Simulation summary

When L21 ScNi2In is calculated with DFT-HSE06 (remark: without LO-TO splitting), the highest-frequency Γ mode without LO–TO splitting is 240 1/cm. We ran DFT-PBEsol on Nb4Rh4SbP3 (P-43m, No. 215) (remark: without LO-TO splitting) and found that its highest-frequency Γ mode without LO–TO splitting is 293 1/cm. We ran DFT-r2SCAN on double perovskite strontium aluminum tantalate (Fm-3m, No. 225) (remark: without LO-TO splitting) and found that its highest-frequency Γ mode without LO–TO splitting is 868 1/cm. When Sr2SSe (R-3m, No. 166) is calculated with DFT-r2SCAN (remark: without LO-TO splitting), the highest-frequency Γ mode without LO–TO splitting is 212 1/cm. We ran DFT-HSE06 on Y6InBiO2 (Fm-3m, No. 225) (remark: without LO-TO splitting) and found that its highest-frequency Γ mode without LO–TO splitting is 359 1/cm. When Al6PAs2Sb3 (P3m1, No. 156) (+0.75% isotropic strain within the (0001) plane) is calculated with DFT-PBEsol (remark: without LO-TO splitting), the highest-frequency Γ mode without LO–TO splitting is 414 1/cm. When CuAg2In (I4/mmm, No. 139) is calculated with PET-MAD-S 1.6 (machine-learned potential) (remark: without LO-TO splitting), the highest-frequency Γ mode without LO–TO splitting is 161 1/cm. We ran PET-OMat-S (machine-learned potential) on rutile SnO2 (P42/mnm) (+1.6% uniaxial strain along [110]) (remark: without LO-TO splitting) and found that its highest-frequency Γ mode without LO–TO splitting is 691 1/cm. Measurements on unstrained SnO2 (P42/mnm) find a highest zone-centre phonon of 781 cm⁻¹ (Raman). When BaCuAlSi2 (I-4m2) (-0.8% uniaxial strain along [001]) is calculated with DFT-HSE06 (remark: without LO-TO splitting), the highest-frequency Γ mode without LO–TO splitting is 379 1/cm. We ran BEEF-vdW on MgCd2PbSSe3 (Pm) (remark: without LO-TO splitting) and found that its highest-frequency Γ mode without LO–TO splitting is 326 1/cm. We ran r2SCAN+D3(BJ)-ATM on Ga4Al4TeSe7 (P3m1) (remark: without LO-TO splitting) and found that its highest-frequency Γ mode without LO–TO splitting is 458 1/cm. When CaPS2Br (C2/m, No. 12) is calculated with rev-vdW-DF2 (remark: without LO-TO splitting), the highest-frequency Γ mode without LO–TO splitting is 450 1/cm. We ran MACE-MPA-0 (machine-learned potential) on Au5Li (P4/mmm) (remark: without LO-TO splitting) and found that its highest-frequency Γ mode without LO–TO splitting is 350 1/cm. We ran SevenNet-l3i5 (machine-learned potential) on PdSn (Cmcm, No. 63) (remark: without LO-TO splitting) and found that its highest-frequency Γ mode without LO–TO splitting is 139 1/cm. When In2Al5As4P3 (R3m, No. 160) is calculated with PET-OMat-S (machine-learned potential) (remark: without LO-TO splitting), the highest-frequency Γ mode without LO–TO splitting is 432 1/cm. When Pt5Mg (P4/mmm, No. 123) is calculated with DFT-HSE06 (remark: without LO-TO splitting), the highest-frequency Γ mode without LO–TO splitting is 304 1/cm. We ran DFT-PBEsol on TiBiS2 (P-6m2, No. 187) (lattice parameters set to TiBiSe2 values) (remark: without LO-TO splitting) and found that its highest-frequency Γ mode without LO–TO splitting is 365 1/cm. When Zr6Ta3Ir2Rh (Cmmm, No. 65) (+2.25% isotropic strain within the (100) plane) is calculated with DFT-PBEsol (remark: without LO-TO splitting), the highest-frequency Γ mode without LO–TO splitting is 210 1/cm. When In3P2As (P63mc, No. 186) is calculated with DFT-r2SCAN (remark: without LO-TO splitting), the highest-frequency Γ mode without LO–TO splitting is 333 1/cm. We ran SG4 on BaMg2Cu2 (I4/mmm, No. 139) ([001] axis strained uniaxially by -0.75%) (remark: without LO-TO splitting) and found that its highest-frequency Γ mode without LO–TO splitting is 249 1/cm. When WTiPd4 (P4/mmm, No. 123) is calculated with DFT-PBEsol (remark: without LO-TO splitting), the highest-frequency Γ mode without LO–TO splitting is 271 1/cm. When NiAs-type scandium monotelluride (-2% isotropic strain within the (11-20) plane) is calculated with DFT-PBEsol (remark: without LO-TO splitting), the highest-frequency Γ mode without LO–TO splitting is 240 1/cm. When CdZn4Se2Te3 (R3m) (on the lattice of CdZn4S2Te3) is calculated with DFT-PBEsol (remark: without LO-TO splitting), the highest-frequency Γ mode without LO–TO splitting is 244 1/cm. We ran DFT-PBEsol on LaCoSi (P4/nmm) (remark: without LO-TO splitting) and found that its highest-frequency Γ mode without LO–TO splitting is 363 1/cm.